First-principles data

Q: What does HSE06 give for Na substituting for Sb (Na_Sb) in Cu3SbS4 (Pmn21) (sublattice concentration 1/4)?
A: The density of states within about 0.4 eV of the Fermi energy is 0.343 states/eV per atom.

Task: estimate the LAK result for HfVTa4Si4 (P4/m).
Answer: density of states within about 0.4 eV of the Fermi energy 0.471 states/eV per atom

Task: estimate the r2SCAN result for a neutral Si vacancy (5-fold site) in Ca2ScPt4Si3 (C222) (30-atom cell).
Answer: density of states within about 0.4 eV of the Fermi energy 0.501 states/eV per atom

Task: estimate the PBEsol result for Ni4GeSi (P4mm).
Answer: density of states within about 0.4 eV of the Fermi energy 0.309 states/eV per atom

Q: What does PBEsol give for a neutral Pt-on-In antisite (site 2 of 2) in Ti12PtIn3 (P4/mmm) (32-atom cell)?
A: The density of states within about 0.4 eV of the Fermi energy is 1.390 states/eV per atom.

Task: estimate the MS-B86bl result for a neutral Sb vacancy (V_Sb) in Mg2Pt5Sb (Pbam) (calculated in a cell of 32 atoms).
Answer: density of states within about 0.4 eV of the Fermi energy 0.326 states/eV per atom

Q: What does PBEsol give for Li substituting for Zn (Li_Zn) in Ba2PtCuZn6 (R-3m) (sublattice concentration 1/18)?
A: The density of states within about 0.4 eV of the Fermi energy is 0.516 states/eV per atom.

Task: estimate the GAM result for Pt substituting for Rh (Pt_Rh) (next to 6 Rh and 6 Sn) in Rh5Sn3 (Cmmm) (sublattice concentration 1/20).
Answer: density of states within about 0.4 eV of the Fermi energy 0.564 states/eV per atom

Task: estimate the r2SCAN result for Mg4LaZn (Pmma).
Answer: density of states within about 0.4 eV of the Fermi energy 0.507 states/eV per atom

Task: estimate the r²SCAN+SOC result for Ge substituting for Sn (Ge_Sn) in AgSn2Sb (R-3m) (sublattice concentration 1/14).
Answer: density of states within about 0.4 eV of the Fermi energy 0.421 states/eV per atom

Task: estimate the r2SCAN result for Zn substituting for Ga (next to 6 Ga, 1 Pd and 7 Ru) in Ru5PdGa6 (C2/m) (1 in 12).
Answer: density of states within about 0.4 eV of the Fermi energy 0.653 states/eV per atom

Task: estimate the GFN1-xTB (tight binding) result for a neutral Nb vacancy (V_Nb) in NbSi7C8 (P-4m2) (calculated in a cell of 64 atoms).
Answer: density of states within about 0.4 eV of the Fermi energy 0.253 states/eV per atom

Task: estimate the PBEsol result for IrNi2 (I4/mmm).
Answer: density of states within about 0.4 eV of the Fermi energy 1.678 states/eV per atom

Q: What does PBEsol give for La2RhIn8 (Cmmm)?
A: The density of states within about 0.4 eV of the Fermi energy is 0.412 states/eV per atom.

Q: What does HSEsol give for MgYAu2 (P63/mmc)?
A: The density of states within about 0.4 eV of the Fermi energy is 0.443 states/eV per atom.

Q: What does optB88-vdW give for AsTe (Fm-3m)?
A: The density of states within about 0.4 eV of the Fermi energy is 0.561 states/eV per atom.

Q: What does r2SCAN give for Ir2Rh3NiPt (P-1)?
A: The density of states within about 0.4 eV of the Fermi energy is 1.304 states/eV per atom and the ΔE_mix vs. C2/m Ir2Rh3Pt2 and C2/m Ir2Rh3Ni2 is -0.955 meV atom⁻¹.

Task: estimate the HSE06 result for a neutral Ta-on-Sn antisite in TaSn2 (I4/mcm) (24-atom cell).
Answer: density of states within about 0.4 eV of the Fermi energy 0.364 states/eV per atom

Experiment gives Fe3Ge (Pm-3m) an ordered moment of 2.2 μB (for Fe, magnetization and Mossbauer spectroscopy).
Q: What does LDA (VWN) give for Fe3Ge (Pm-3m)?
A: The density of states within about 0.4 eV of the Fermi energy is 1.048 states/eV per atom, the spin polarisation near the Fermi level is -52.06 % and the largest atomic spin magnetic moment is 2.047 μB.

Task: estimate the PBEsol result for Sb substituting for Ge in Mg3IrGa3Ge2 (P31m) (1 in 6).
Answer: density of states within about 0.4 eV of the Fermi energy 0.309 states/eV per atom

Task: estimate the r2SCAN result for SrCuAs (P-6m2).
Answer: density of states within about 0.4 eV of the Fermi energy 0.198 states/eV per atom, Voigt–Reuss–Hill shear modulus 43.09 GPa, VRH-averaged elastic modulus E 105.6 GPa, elastic stiffness c11 147.9 GPa, elastic stiffness c12 42.22 GPa and elastic stiffness c13 24.95 GPa

Task: estimate the r²SCAN+rVV10 result for LaAg4Zn (F-43m).
Answer: density of states within about 0.4 eV of the Fermi energy 0.443 states/eV per atom

Q: What does r2SCAN give for a neutral Ge vacancy (V_Ge) (next to 2 Ni, 4 Pt and 2 Ru) in RuPt4NiGe4 (Amm2) (calculated in a cell of 30 atoms)?
A: The density of states within about 0.4 eV of the Fermi energy is 0.434 states/eV per atom.

Q: What does PBEsol give for BaLa3Ag4 (P4/mmm)?
A: The density of states within about 0.4 eV of the Fermi energy is 0.992 states/eV per atom.